According to r²SCAN+rVV10, Va_{Sb}× (site 2 of 2) in Bi2Sb2Se3Te3 (No. 8) (30-atom host supercell) has a calculated widest gap near the Fermi level of 0.604 eV and a calculated gap between filled and empty levels of 0.000 eV.
At the HSE06 level, H_{i}× in NaSSbSe (No. 160) (28-atom host supercell) shows a calculated widest gap near the Fermi level of 1.126 eV and a largest spin moment on one atom of 0.055 μB.
At the HSE06+D3(BJ)-ATM level, Ti_{Nb} (site 2 of 2) in LaNb2O8Y (No. 5) (1 out of 4) shows a calculated widest gap near the Fermi level of 4.325 eV and a calculated gap between filled and empty levels of 0.324 eV.
At the PBE level, B_{Si} in CSi (No. 119) (doped with 6.25% boron and biaxially strained by +1% in the (001) plane) shows a calculated widest gap near the Fermi level of 1.064 eV and a calculated gap between filled and empty levels of 0.000 eV. In experiments on undoped CSi (2H, P63mc), the band gap is 3.3 eV.
According to HSEsol, HgMg4S4Se2Zn (No. 8) has a calculated widest gap near the Fermi level of 2.401 eV and a calculated gap between filled and empty levels of 2.401 eV.
According to PW91, Li_{i}× in HfO8TiZr2 (No. 6) (24-atom host supercell) has a calculated widest gap near the Fermi level of 3.225 eV and a calculated gap between filled and empty levels of 0.110 eV.
According to HSE06, Va_{O}× in α-PbO2-type O2Ti (24-atom host supercell) has a calculated widest gap near the Fermi level of 3.239 eV and a calculated gap between filled and empty levels of 0.757 eV. Experiment gives O2Ti (Pbcn) a band gap of 3.18 eV (powder, nanostructure, valence-loss EELS and UV-VIS diffuse reflectance).
At the PBE level, GeO8SiZn4 (No. 156) shows a calculated widest gap near the Fermi level of 2.041 eV and a calculated gap between filled and empty levels of 2.041 eV.
At the HSE06@PBE level, HfS8Sn2Zr (No. 156) shows a calculated widest gap near the Fermi level of 1.873 eV and a calculated gap between filled and empty levels of 1.873 eV.
At the LDA level, ordered GeS0.5Te0.5 (No. 8) (-2% biaxial strain in the (100) plane (hexagonal {0001})) shows a calculated widest gap near the Fermi level of 0.374 eV and a calculated gap between filled and empty levels of 0.374 eV.
According to HSE06@PBE, Ge substituting for N (next to 2 Si) in Hf3Si3N8 (R3) (1 in 16) has a calculated widest gap near the Fermi level of 1.397 eV, a calculated gap between filled and empty levels of 0.807 eV, a net spin moment of the cell of 1 μB and a largest spin moment on one atom of 0.112 μB.
At the PBE level, ordered ZnSe0.5Te0.5 (No. 156) shows a calculated widest gap near the Fermi level of 0.486 eV and a calculated gap between filled and empty levels of 0.486 eV. Experiment gives ZnSe0.5Te0.5 (alloy, F-43m) a band gap of 2.3 eV.
According to TPSS, N_{O} (site 3 of 6) in O5TaV (No. 25) (10% N substitution) has a calculated widest gap near the Fermi level of 0.320 eV and a calculated gap between filled and empty levels of 0.000 eV.
According to r²SCAN, Te_{Se}× in CdSeTeZn (No. 160) (28-atom host supercell) has a calculated widest gap near the Fermi level of 1.201 eV and a calculated gap between filled and empty levels of 1.201 eV.
At the RPBE level, a neutral Sn vacancy (site 3 of 3) in SnSiC2 (P3m1) (36-atom cell) (remark: doubtful: the moment doesn't fit the electron count, so bands are partly filled on this k-mesh) shows a calculated widest gap near the Fermi level of 0.230 eV and a calculated gap between filled and empty levels of 0.000 eV.
At the optB88-vdW level, ordered W0.75Mo0.25Se2 (No. 25) shows a calculated widest gap near the Fermi level of 0.795 eV and a calculated gap between filled and empty levels of 0.795 eV.
According to PBE, N_{O} (site 2 of 3) in O5Ta2 (No. 65) (20% N substitution) (remark: doubtful: the moment doesn't fit the electron count, so bands are partly filled on this k-mesh) has a calculated widest gap near the Fermi level of 0.836 eV and a calculated gap between filled and empty levels of 0.000 eV. Experimentally, undoped O5Ta2 (phase not stated) has a band gap of 3.85 eV (crystalline).
At the PBE level, ordered W0.5Mo0.5S2 (No. 51) shows a calculated widest gap near the Fermi level of 0.753 eV and a calculated gap between filled and empty levels of 0.753 eV. In experiments on W0.5Mo0.5S2 (alloy, P63/mmc), the band gap is 1.4 eV (photoluminescence at ambient conditions).
At the PBEsol level, Pb substituting for Al (site 2 of 2) in ScInAl4N6 (Cm) (1 in 12) shows a calculated widest gap near the Fermi level of 1.907 eV and a calculated gap between filled and empty levels of 0.000 eV.
According to rVV10, SnGe4STe4 (Cm) (remark: doubtful: the k-points may have missed a band edge, or a crossing of bands) has a calculated widest gap near the Fermi level of 0.741 eV and a calculated gap between filled and empty levels of 0.741 eV.
According to HSE06@PBE, SnSiO4 (P2) has a calculated widest gap near the Fermi level of 4.346 eV and a calculated gap between filled and empty levels of 4.346 eV.
At the PBEsol level, Zr substituting for Ti in half-Heusler TiNiSn (F-43m) (1 in 8) shows a calculated widest gap near the Fermi level of 0.446 eV and a calculated gap between filled and empty levels of 0.446 eV.
At the PBE0 level, Zn_{Sc}× in AlO4ScZn (No. 74) (28-atom host supercell) shows a calculated widest gap near the Fermi level of 4.133 eV, a calculated gap between filled and empty levels of 0.000 eV, a net spin moment of the cell of 1 μB and a largest spin moment on one atom of 0.132 μB.
According to HSE06@PBE, calcite-type BInO3 has a calculated widest gap near the Fermi level of 4.625 eV and a calculated gap between filled and empty levels of 4.625 eV. In experiments on it, the band gap is 5.3 eV (calcite type, powder).